Simulation summary

According to DFT-HSE06, RhSnTe in P21/c (-1.5% biaxial strain in the (010) plane) has a lattice constant a of 6.576 Å, a lattice constant b of 6.661 Å, a lattice constant c of 6.665 Å, a density of 8.940 g/cm³, a mean distance to the nearest neighbour of 2.603 Å and a shortest distance from Te to its first shell of neighbours of 2.637 Å.
At the DFT-r2SCAN level, Ge4 Nb1 Ni4 W3 in Pm, monoclinic (-0.75% biaxial strain in the (001) plane) shows a lattice constant a of 6.200 Å, a lattice constant b of 3.601 Å, a lattice constant c of 7.251 Å, a density of 12.00 g/cm³, a mean distance to the nearest neighbour of 2.422 Å and a shortest distance from Ni to its first shell of neighbours of 2.307 Å.
At the HSE06+D3 level, C7H7NO2S4 in P21/c, monoclinic (at 2 GPa) shows a lattice constant a of 6.048 Å, a lattice constant b of 3.850 Å, a lattice constant c of 39.55 Å, a density of 1.914 g/cm³, a mean distance to the nearest neighbour of 1.254 Å and a shortest distance from S to its first shell of neighbours of 1.707 Å. As measured, C7H7NO2S4 (P21/c) has a = 6.239, b = 3.993, c = 40.372 Å (100 K, synchrotron powder X-ray diffraction, on the paper's own axes).
According to DFT-r2SCAN, Ag2 Ga1 Ge1 In1 O6 in C2, monoclinic has a lattice constant a of 5.259 Å, a lattice constant b of 9.145 Å, a lattice constant c of 6.323 Å, a density of 6.298 g/cm³, a mean distance to the nearest neighbour of 1.978 Å and a β of the conventional cell of 99.39 °.
At the DFT-r2SCAN level, In2Ga3As5 in Imm2 (+3% biaxial strain in the (001) plane) shows a lattice constant a of 4.251 Å, a lattice constant b of 21.34 Å, a lattice constant c of 5.660 Å, a density of 5.260 g/cm³, a mean distance to the nearest neighbour of 2.510 Å and a shortest distance from As to its first shell of neighbours of 2.480 Å.
According to r2SCAN+D3(BJ), C18H8N4O2 in C2/m, monoclinic (-2% uniaxial strain along [100]) has a lattice constant a of 10.13 Å, a lattice constant b of 15.95 Å, a lattice constant c of 3.782 Å, a density of 1.700 g/cm³, a mean distance to the nearest neighbour of 1.201 Å and a shortest distance from N to its first shell of neighbours of 1.311 Å. Experiment gives C18H8N4O2 (C2/m) a = 10.591, b = 16.035, c = 3.802 Å (296 K, X-ray diffraction, on the paper's own axes).
According to DFT-PBEsol, Co9 Fe1 Pt2 in P3m1, trigonal (+3% biaxial strain in the (11-20) plane) has a lattice constant a of 2.609 Å, a lattice constant c of 25.04 Å, a density of 11.27 g/cm³, a mean distance to the nearest neighbour of 2.470 Å, a shortest distance from Fe to its first shell of neighbours of 2.514 Å and a longest distance from Fe to its first shell of neighbours of 2.721 Å.
At the DFT-PBEsol level, Au2GeSe3 in Cc shows a lattice constant a of 6.764 Å, a lattice constant b of 12.68 Å, a lattice constant c of 6.645 Å, a density of 8.223 g/cm³, a mean distance to the nearest neighbour of 2.435 Å and a β of the conventional cell of 94.26 °.
At the r2SCAN+D3(BJ) level, ZrTaSe2Te2 in P-3m1 (at 1.5 GPa) shows a lattice constant a of 3.704 Å, a lattice constant c of 12.68 Å, a density of 7.554 g/cm³, a mean distance to the nearest neighbour of 2.729 Å, a shortest distance from Ta to its first shell of neighbours of 2.785 Å and a longest distance from Ta to its first shell of neighbours of 2.785 Å.
According to DFT-r2SCAN, S2 Se2 Sn1 Zr1 in Cm, monoclinic (-3% biaxial strain in the (010) plane) has a lattice constant a of 12.74 Å, a lattice constant b of 7.716 Å, a lattice constant c of 7.284 Å, a density of 4.864 g/cm³, a mean distance to the nearest neighbour of 2.576 Å and a shortest distance from Sn to its first shell of neighbours of 2.615 Å.
At the DFT-r2SCAN level, Ta3 W13 in Amm2, orthorhombic (at 7.5 GPa) shows a lattice constant a of 6.332 Å, a lattice constant b of 8.960 Å, a lattice constant c of 8.968 Å, a density of 19.14 g/cm³, a mean distance to the nearest neighbour of 2.729 Å and a shortest distance from Ta to its first shell of neighbours of 2.739 Å.
At the DFT-r2SCAN level, Co1 Y1 Zn4 in F-43m, cubic (at 5 GPa) shows a lattice constant a of 7.047 Å, a density of 7.769 g/cm³, a mean distance to the nearest neighbour of 2.617 Å, a shortest distance from Co to its first shell of neighbours of 2.919 Å, a longest distance from Co to its first shell of neighbours of 3.051 Å and a change in volume of -4.090 %.
At the DFT-PBEsol level, Co2 Ni3 Pd2 in Cm, monoclinic shows a lattice constant a of 8.088 Å, a lattice constant b of 3.594 Å, a lattice constant c of 5.704 Å, a density of 10.26 g/cm³, a mean distance to the nearest neighbour of 2.509 Å and a β of the conventional cell of 98.22 °.
According to DFT-r2SCAN, W4Cr9 in R-3m (-2.4% biaxial strain in the (0001) plane) has a lattice constant a of 4.608 Å, a lattice constant c of 26.50 Å, a density of 12.30 g/cm³, a mean distance to the nearest neighbour of 2.417 Å, a shortest distance from W to its first shell of neighbours of 2.660 Å and a longest distance from W to its first shell of neighbours of 2.898 Å.
At the DFT-r2SCAN level, Co6 Ge6 Ti1 in P6/mmm, hexagonal shows a lattice constant a of 4.987 Å, a lattice constant c of 7.602 Å, a density of 8.489 g/cm³, a mean distance to the nearest neighbour of 2.417 Å, a shortest distance from Ti to its first shell of neighbours of 2.532 Å and a longest distance from Ti to its first shell of neighbours of 3.132 Å.
According to DFT-r2SCAN, Ge2 La1 Ni2 Ti1 in P-3m1, trigonal (+3% biaxial strain in the (0001) plane) has a lattice constant a of 4.232 Å, a lattice constant c of 6.957 Å, a density of 6.916 g/cm³, a mean distance to the nearest neighbour of 2.622 Å, a shortest distance from Ge to its first shell of neighbours of 2.467 Å and a longest distance from Ge to its first shell of neighbours of 2.827 Å.
At the HSE06+D3 level, C6H8N2O2 in P21/c, monoclinic (at 1 GPa) shows a lattice constant a of 3.899 Å, a lattice constant b of 8.761 Å, a lattice constant c of 8.728 Å, a density of 1.595 g/cm³, a mean distance to the nearest neighbour of 1.161 Å and a shortest distance from C to its first shell of neighbours of 1.082 Å. When C6H8N2O2 (P21/c) is measured, a = 3.997, b = 8.918, c = 8.925 Å (single crystal, 173 K, single-crystal X-ray diffraction, on the paper's own axes).
At the DFT-HSE06 level, Na4CdAs2 in R-3m (+2.4% biaxial strain in the (0001) plane) shows a lattice constant a of 5.259 Å, a lattice constant c of 26.18 Å, a density of 2.813 g/cm³, a mean distance to the nearest neighbour of 2.793 Å, a shortest distance from As to its first shell of neighbours of 2.490 Å and a longest distance from As to its first shell of neighbours of 2.490 Å.
At the DFT-PBEsol level, Se4 Ti3 in P63/m, hexagonal shows a lattice constant a of 9.798 Å, a lattice constant c of 3.499 Å, a density of 5.247 g/cm³ and a mean distance to the nearest neighbour of 2.532 Å.
According to DFT-r2SCAN, Ag3 Al1 Ga2 S6 in P31c, trigonal has a lattice constant a of 6.149 Å, a lattice constant c of 13.68 Å, a density of 5.059 g/cm³, a mean distance to the nearest neighbour of 2.419 Å, a shortest distance from Ag to its first shell of neighbours of 2.422 Å and a longest distance from Ag to its first shell of neighbours of 2.727 Å.
At the r2SCAN+D3(BJ) level, Br4 Ga1 Hg1 in P-1, triclinic shows a lattice constant a of 6.682 Å, a lattice constant b of 6.761 Å, a lattice constant c of 9.797 Å, a density of 5.227 g/cm³ and a mean distance to the nearest neighbour of 2.381 Å.
According to r2SCAN+D3(BJ), C8H6F3NO in P-1 (at 4.5 GPa) has a lattice constant a of 4.737 Å, a lattice constant b of 6.699 Å, a lattice constant c of 10.30 Å, a density of 2.067 g/cm³, a mean distance to the nearest neighbour of 1.175 Å and a shortest distance from F to its first shell of neighbours of 1.341 Å.
According to DFT-r2SCAN, Au1 C2 Hf4 Hg1 in P-6m2, hexagonal has a lattice constant a of 3.287 Å, a lattice constant c of 14.29 Å, a density of 14.10 g/cm³ and a mean distance to the nearest neighbour of 2.452 Å.
At the DFT-r2SCAN level, Ga1 Ge1 Mg4 Pt2 in P-6m2, hexagonal shows a lattice constant a of 4.366 Å, a lattice constant c of 8.525 Å, a density of 7.432 g/cm³ and a mean distance to the nearest neighbour of 2.662 Å.
At the DFT-r2SCAN level, Ga1 N4 Ti8 in I4/m, tetragonal shows a lattice constant a of 10.37 Å, a lattice constant c of 3.021 Å, a density of 5.205 g/cm³ and a mean distance to the nearest neighbour of 2.109 Å.
According to DFT-r2SCAN, Te3 Y8 in R-3m, rhombohedral (at 4 GPa) has a lattice constant a of 3.858 Å, a lattice constant c of 76.83 Å, a density of 5.502 g/cm³, a mean distance to the nearest neighbour of 3.180 Å, a shortest distance from Y to its first shell of neighbours of 2.988 Å and a longest distance from Y to its first shell of neighbours of 3.858 Å.
At the rev-vdW-DF2 level, Hf1 Se4 V1 in P21/m, monoclinic (no spin) shows a lattice constant a of 8.614 Å, a lattice constant b of 3.527 Å, a lattice constant c of 8.758 Å, a density of 6.807 g/cm³ and a mean distance to the nearest neighbour of 2.546 Å.
At the DFT-HSE06 level, Bi1 F6 Tl1 in Fm-3m, cubic shows a lattice constant a of 8.832 Å, a density of 5.084 g/cm³, a mean distance to the nearest neighbour of 2.176 Å, a shortest distance from F to its first shell of neighbours of 2.165 Å and a longest distance from F to its first shell of neighbours of 2.251 Å.
According to r2SCAN+D3(BJ), S2 Te4 W3 in P3m1, trigonal (at 4.5 GPa) has a lattice constant a of 3.342 Å, a lattice constant c of 20.03 Å, a density of 9.650 g/cm³, a mean distance to the nearest neighbour of 2.603 Å and a mean distance from the W site to its 6 nearest neighbours of 2.603 Å.
At the DFT-r2SCAN level, Ge2 Ir1 Ni1 in P21/c, monoclinic shows a lattice constant a of 6.851 Å, a lattice constant b of 6.117 Å, a lattice constant c of 5.528 Å, a density of 11.36 g/cm³, a mean distance to the nearest neighbour of 2.398 Å and a β of the conventional cell of 90.22 °.
At the DFT-PBEsol level, Al1 Fe2 Ti1 in P4/mmm, tetragonal shows a lattice constant a of 4.039 Å, a lattice constant c of 2.916 Å, a density of 6.512 g/cm³ and a mean distance to the nearest neighbour of 2.491 Å.
According to DFT-PBEsol, Al1 Co1 Ir1 Mn1 in P4/nmm, tetragonal has a lattice constant a of 4.144 Å, a lattice constant c of 5.818 Å, a density of 11.07 g/cm³, a mean distance to the nearest neighbour of 2.521 Å, a shortest distance from Al to its first shell of neighbours of 2.537 Å and a longest distance from Al to its first shell of neighbours of 2.553 Å.